wurtzite AlN (No. 186) / MACE-MPA-0 (machine-learned potential) / formation energy: -1.46 eV per atom [expt.: formation enthalpy = -318 kJ/mol (298 K, Kubaschewski thermochemical tables)]